| Formula | Space group | System | experiment | Functional | Remark | Calculated E$_{gap}$ [eV] |
|---|---|---|---|---|---|---|
| Zr3SSe5 | Cm | - | - | DFT-LDA | doubtful: the gap is so narrow that the bands may be crossed or inverted | 0.1 |
| CuPt-ordered Ga2PAs | R3m | (11-20) surface, 11.8 Å film | bulk Ga2PAs (alloy, F-43m): band gap 2.0 eV (300 K) | DFT (PBE) | - | 1.1 |